CdF₂, 2D sheet
functional: WC
conduction-band effective mass: 0.56 m0

Mg₃ZnSe₄ (P4/mmm, No. 123)
functional: optB88-vdW
remark: without LO-TO splitting
ω_max(Γ): 238 cm^-1

TaTi₃Si₄ (Pmmm, No. 47)
functional: PET-MAD-S 1.6 (machine-learned potential)
volume per atom: 15 Å^3/atom

Sc₂LuAlO₆ (R3, No. 146)
functional: RPBE
volume per atom: 12 Å^3/atom

VW₂MoS₈ (P3m1, No. 156), at 0.5 GPa
functional: PBE+D3(BJ)
density of states within about 0.4 eV of the Fermi energy: 0.159 states/eV per atom
spin polarisation in the vicinity of the Fermi level: -22.12 %
maximum site-projected spin moment: 0.708 Bohr magnetons

WMoSe2Te2 (P3m1)
functional: PBE+D3(BJ)
volume per atom: 22 Å^3/atom

FeNiB₂ (Amm2, No. 38), +0.75% shear strain between [001] and [010]
functional: PBEsol
average nearest-neighbor distance ⟨d_NN⟩: 1.951 Å
shortest Ni nearest-neighbour distance: 2.069 Å
longest Ni–X distance (X = first-shell neighbor): 2.136 Å

Bi2WO6 (Cmce), +2% uniaxial strain along [001]
functional: PBEsol
a: 5.327 Å
lattice parameter b: 16.52 Å
c-axis lattice parameter: 5.504 Å
ρ_calc: 9.567 g/cm³
average nearest-neighbor distance ⟨d_NN⟩: 2.056 Å
shortest O nearest-neighbour distance: 1.889 Å
experiment: unstrained Bi2WO6 (Pca21): density = 9.5 g/cm³

zinc-blende InP (F4̄3m, No. 216), +1.6% uniaxial strain along [001]
functional: PET-OMat-S+D3(BJ) (machine-learned potential)
remark: without LO-TO splitting
ω_max(Γ): 296 cm^-1
experiment: InP (F-43m): highest zone-centre phonon = 304 cm⁻¹ (at room temperature, by Raman scattering, on a single crystal)

Ag₂Ni₃Sn₂ (C2/m, No. 12), +0.75% uniaxial strain along [010]
functional: PBE
longest Ag–X distance (X = first-shell neighbor): 2.876 Å
average strain perpendicular to the loading direction: -0.267 %

Li₂IBr (P4/mmm, No. 123)
functional: HSE06
calculated lowest direct bandgap: 5.511 eV

SnSSe (C2/m)
functional: PET-MAD-S 1.6+D3(BJ) (machine-learned potential)
lowest Γ-point phonon frequency excluding acoustic modes (imaginary reported as negative): 66.25 cm^-1

HfV₄N₅ (I4/mmm, No. 139), at 3 GPa
functional: PBE
a: 2.972 Å
c-axis lattice parameter: 21.34 Å
ρ_calc: 7.965 g/cm³
average nearest-neighbor distance ⟨d_NN⟩: 2.021 Å
V-site bond length averaged over the 6 nearest neighbours: 2.113 Å

HfZr₃O₈ (I4̄2m, No. 121), at 12 GPa
functional: PBEsol
m_h* (harmonic average over directions): 1.083 m0

H₄CuO₂Cl₂ (C2/m, No. 12)
functional: PBE+U
remark: not the ground state
maximum site-projected spin moment: 0.718 Bohr magnetons

WMo₃S₈ (P6̄m2, No. 187), +2% biaxial strain in the (0001) plane
functional: LDA
conduction-band effective mass: 0.62 m0

hcp Ni (P6₃/mmc, No. 194), -1.6% uniaxial strain along [1-100]
functional: PBEsol
magnetic moment: 0.6 μB/atom
experiment: unstrained Ni (fcc, Fm-3m): saturation moment per atom = 0.606 μB (0 K)

ZnS (P63/mmc)
functional: r2SCAN
remark: doubtful: it includes the strain energy of another functional's geometry
E − E(P3m1): 319.1 meV atom⁻¹

GeSiN₂O (Cm, No. 8)
functional: HSE06@PBE
calculated lowest direct bandgap: 4.930 eV

Mo₂SSe₂Te (P3m1, No. 156), +1.5% biaxial strain in the (0001) plane
functional: LDA
total energy per atom referenced to zero strain: 6.281 meV atom⁻¹
average in-plane normal stress (+ tensile, − compressive): 3.262 GPa

P, 2D sheet
functional: r2SCAN
average in-plane Young's modulus Y_2D: 86.37 N/m

Ag₂S (Cmcm, No. 63), -0.5% biaxial strain in the (001) plane
functional: PBEsol
volume per atom: 19 Å^3/atom
experiment: unstrained Ag2S (P21/c): volume = 18.93 Å³/atom (diffraction)

Au4InSn (C2)
functional: LDA
remark: doubtful: it includes the strain energy of another functional's geometry
formation enthalpy: -0.1 eV/atom

Al₅B₂P₇ (Imm2, No. 44), +3% biaxial strain in the (001) plane
functional: mBJ
m_h* (harmonic average over directions): 0.384 m0

Cd₃MnTe₄ (Pmm2, No. 25), +4.5% biaxial strain in the (001) plane, other dimensions held
functional: B3LYP
calculated bandgap energy: 1.7 eV

Na₃PO₄ (I4̄2m, No. 121), on the lattice of Na3VO4
functional: HSE06
calculated bandgap energy: 5.0 eV

Zn₈S₅Se₃ (P3m1, No. 156), +2% biaxial strain in the (0001) plane, other dimensions held
functional: HSE06@PBE
calculated bandgap energy: 2.4 eV

B₅P₄Sb (Imm2, No. 44)
functional: revPBE+D3(BJ)
remark: doubtful: it includes the strain energy of another functional's geometry
formation enthalpy: -0.2 eV/atom

Co₂InNi (Cmmm, No. 65)
functional: PBE
remark: doubtful: it includes the strain energy of another functional's geometry
formation enthalpy: 0.3 eV/atom

La₂FeAlO₆ (R3̄, No. 148)
functional: HSE06
remark: not the ground state
maximum site-projected spin moment: 4.052 Bohr magnetons

KZn2 (Fd-3m)
functional: PBE
formation enthalpy: 0.1 eV/atom

HfTi₄S₃Se₇ (P3m1, No. 156), -1.2% biaxial strain in the (0001) plane
functional: PBE+D3(BJ)
density of states within about 0.4 eV of the Fermi energy: 0.284 states/eV per atom
total energy per atom referenced to zero strain: 3.153 meV atom⁻¹
average in-plane normal stress (+ tensile, − compressive): -1.755 GPa